Simulation summary

[DFT-PBEsol] Pb₆SnS₇ (R3̄): formation energy = -0.55 eV/atom
[PET-OMat-S (machine-learned potential)] V₅Ni (Cmmm): formation energy = -0.07 eV/atom
[DFT-PBEsol] B2 ScZn (Pm3̄m): formation energy = -0.38 eV/atom; vs measured: formation enthalpy = -83 kJ/mol, or -0.4301 eV/atom (298 K, high-temperature direct synthesis calorimetry)
[PET-MAD-S 1.6+D3(BJ) (machine-learned potential)] In₄TeS₃ (Pm): formation energy = -0.65 eV/atom
[r²SCAN+SOC] Ag₂AlTe₃ (Cc) (remark: doubtful: it includes the strain energy of another functional's geometry): formation energy = -0.27 eV/atom
[rev-vdW-DF2] B6P5N (P-62m): formation energy = -0.08 eV/atom
[PET-OMat-S (machine-learned potential)] Sc₂Ni₂Si (Immm): formation energy = -0.71 eV/atom
[DFT (r2SCAN)] Sc₂IrNiPt₂ (C2/m): formation energy = -0.91 eV/atom